Task: estimate the PBE+D3 result for thio-LISICON Li$_{4}$GeS$_{4}$.
Answer: enthalpy of formation -1.13 eV per atom

Q: What does MACE-MPA-0 (a learned potential that was trained on PBE), at its own relaxed structure and not DFT's give for A15 trivanadium silicide?
A: The V/N is 12.7 Å³ per atom.
In experiments on it, the volume is 13.15 Å³/atom (diffraction).

Q: What does r2SCAN give for SnCu$_{2}$Tl$_{2}$S$_{4}$ (Ibam)?
A: The enthalpy of formation is -0.42 eV per atom.

Task: estimate the r²SCANh result for Eu3Fe5O12 (Ia-3d).
Answer: net magnetization 0.65 μ_B/atom
Experiment gives it a saturation moment per atom of 0.139 μB (garnet, 0 K).